Calculated properties

[AFQMC on the volume (with the RPA's size correction)] CaWO4 in I41/a: V_AFQMC = 12.93 Å³ per atom, AFQMC volume correction = -0.5 % [experiment: volume 13.03 Å³/atom (diffraction)]
[AFQMC on the volume (with the RPA's size correction and r2SCAN's curve)] ScRbO2 in P6_3/mmc: V_AFQMC = 14.50 Å³ per atom, AFQMC bulk modulus = 106 GPa [experiment: volume 14.63 Å³/atom (diffraction)]
[AFQMC on the volume (with the RPA's size correction)] CdAgNaSe2 in P3m1: V_AFQMC = 23.83 Å³ per atom, AFQMC volume correction = -1.5 %
[AFQMC on the volume (with the RPA's size correction and r2SCAN+rVV10's curve)] SrNaAs in P-62m: V_AFQMC = 26.88 Å³ per atom, AFQMC bulk modulus = 38 GPa [experiment: volume 27.04 Å³/atom (diffraction)]
[AFQMC on the volume (with the RPA's size correction)] CdLiRbO2 in C2/m: V_AFQMC = 15.51 Å³ per atom, AFQMC volume correction = -1.1 %, AFQMC bulk modulus = 52.8 GPa
[AFQMC on the volume (with the RPA's size correction)] CaGe4O9 in C2: V_AFQMC = 13.86 Å³ per atom, AFQMC volume correction = 0.1 %, AFQMC bulk modulus = 104.9 GPa
[AFQMC on the volume (with the RPA's size correction and r2SCAN's curve)] KClO2 in Cmcm: V_AFQMC = 17.68 Å³ per atom [experiment: volume 18.07 Å³/atom (293 K, diffraction)]
[AFQMC on the volume (with the RPA's size correction)] scheelite WSrO4: V_AFQMC = 14.49 Å³ per atom, AFQMC volume correction = -1.2 %
[AFQMC on the volume (with the RPA's size correction)] Al3ScN4 in Cm: V_AFQMC = 11.44 Å³ per atom, AFQMC volume correction = 0.8 %, AFQMC bulk modulus = 180 GPa
[AFQMC on the volume (with the RPA's size correction and r2SCAN+rVV10's curve)] cubic K2CsSb: V_AFQMC = 38.98 Å³ per atom, AFQMC bulk modulus = 15 GPa